DFT results

Formula	Space group	System	Functional	Remark	Result	experiment
Y2PtGe	Amm2	-	r2SCAN meta-GGA	-	density 8.163 g/cm³; mean distance to the nearest neighbour 2.871 Å; lattice constant a 4.255 Å; lattice constant b 3.928 Å; lattice constant c 10.85 Å; mean distance from the Pt site to its 9 nearest neighbours 2.958 Å	-
CsHS	P21/m	-	r2SCAN meta-GGA	-	lattice constant a 4.887 Å; lattice constant b 5.385 Å; lattice constant c 7.266 Å; density 2.950 g/cm³; mean distance to the nearest neighbour 1.971 Å; β of the conventional cell 102.2 °	-
LiHg2BSe4	I-4	-3% isotropic strain within the (001) plane	PBE0	-	computed band gap 2.42 eV	-
MgZrZn	P4/nmm	+3.6% biaxial strain in the (001) plane, other dimensions held	HSE06 hybrid DFT	-	computed band gap 0.00 eV	-
Ni5ZnAl2	Cmmm	-	SevenNet-l3i5 (machine-learned potential)	-	bulk modulus 181 GPa	-
AgAuSn	R-3m	-	r2SCAN+SOC	doubtful: it includes the strain energy of another functional's geometry	energy of formation -0.02 eV/atom	-
In2Al2SbAs3	P-4m2	uniaxial strain ∥ [001]: -1.5%	DFT (PBEsol)	-	energy relative to the unstrained cell 0.922 meV/atom; uniaxial stress, positive in tension -0.720 GPa	-
ZrMoZn4	F-43m	-	r2SCAN meta-GGA	-	lowest optical phonon at the zone centre (negative if imaginary) 103.8 cm⁻¹	-
Rb2In2SiGe3O12	P1	using the K2In2SiGe3O12 cell parameters	HSE06 hybrid DFT	-	computed smallest direct gap 4.728 eV	-
Ga5Al3P8	R3m	-	r2SCAN meta-GGA	-	mean electron mass 0.40 m_e	-
PtPb2	Fm-3m	-	RPA@r2SCAN	-	energy of formation -0.19 eV/atom	-
NiPt	Pm-3m	using the NiAl cell parameters	HSE06 hybrid DFT	-	density of states within about 0.2 eV of the Fermi level 0.471 states/eV per atom; spin polarisation near the Fermi level -73.80 %; largest spin moment on one atom 1.046 μB	unstrained Ni0.5Pt0.5 (alloy, Fm-3m): ordered moment = 0.28 μB (for Ni, magnetic diffuse neutron scattering)
L12 TaRh3	Pm-3m	-2.4% uniaxial strain along [110]	DFT-LDA	-	density of states within about 0.2 eV of the Fermi level 0.510 states/eV per atom; mean Fermi velocity 5.511 10⁵ m/s; energy relative to the unstrained cell 12.85 meV/atom; uniaxial stress, positive in tension -12.74 GPa	-
Ti6N2O	P-31m	-	DFT (PBEsol)	-	energy of formation -1.59 eV/atom	-
CdZn3Se2Te2	Pm	-3.6% biaxial strain in the (010) plane, other dimensions held	DD-r2SCANH	-	computed band gap 1.94 eV	-
NbPSe	Immm	-	BEEF-vdW	-	energy of formation -0.69 eV/atom	-
tetrafluoromethane phase II	-	at 2 GPa	HSE06+D3	without LO-TO splitting	top optical phonon 1347 cm-1	-
Li2In2S3Se	C2	-	DFT (PBEsol)	-	bulk modulus 38 GPa	-
Ti4GaB2S	P-6m2	-	MACE-MPA-0 (machine-learned potential)	-	bulk modulus 134 GPa	-
CuZn2AlS4	I-42m	-	DFT (PBEsol)	-	volume 18.6 Å³/atom	-
AlB2-type hafnium diboride	-	+2.25% isotropic strain within the (10-10) plane	OFR2	-	density of states within about 0.2 eV of the Fermi level 0.097 states/eV per atom; energy relative to the unstrained cell 17.85 meV/atom; mean in-plane stress, positive in tension 12.75 GPa	-
InB3As2Sb2	P-4m2	using the InB3P2Sb2 cell parameters	r2SCAN meta-GGA	without LO-TO splitting	top optical phonon 657 cm-1	-
In2CS	I-42d	-	PET-OMat-S+D3(BJ) (machine-learned potential)	-	elastic constant C44 53.03 GPa; Poisson's ratio (Hill average) 0.297; longitudinal speed of sound in a polycrystal 4.845 km/s; transverse speed of sound in a polycrystal 2.602 km/s; elastic Debye temperature 315.1 K	-
ZrRuAu2	P4/mmm	-	DFT (PBEsol)	-	resistivity times mean free path, ρλ (mean over directions) 47.27 10⁻¹⁶ Ω m²; resistivity times mean free path, ρλ (in the basal plane) 47.43 10⁻¹⁶ Ω m²; resistivity times mean free path, ρλ (along c) 46.97 10⁻¹⁶ Ω m²; Poisson's ratio (Hill average) 0.322; longitudinal speed of sound in a polycrystal 4.603 km/s; transverse speed of sound in a polycrystal 2.357 km/s	-
MgHg4Se2Te3	I-4m2	-	HISS	-	computed band gap 0.72 eV	-
Sn2TiSe6	R-3	-	DFT-LDA	doubtful: it includes the strain energy of another functional's geometry	energy of formation -0.52 eV/atom	-
Li2ClI	I-42d	-1.5% biaxial strain in the (001) plane	AM05	-	mean electronic relative permittivity 2.937; long-wavelength refractive index (mean over directions) 1.714; birefringence (extraordinary less ordinary index) 0.011	-
MnCo2Al4	R-3m	-	DFT (PBEsol)	not the ground state	net moment 0.44 μB/atom	-
LaYSbN2	I4mm	-	MACE-MPA-0 (machine-learned potential)	doubtful: it relaxed to a cell whose proportions differ from the given one's by over 8%	energy of formation -0.80 eV/atom	-
RbBaP	F-43m	-	PET-OMAD-S (machine-learned potential)	-	bulk modulus 20 GPa	-
HfTi3Si2C6	P3m1	-	MACE-MPA-0 (machine-learned potential)	-	lowest optical phonon at the zone centre (negative if imaginary) 48.55 cm⁻¹	-
Sn5Ge4Pb3	Cm	-	N12	-	density of states within about 0.4 eV of the Fermi level 0.229 states/eV per atom	-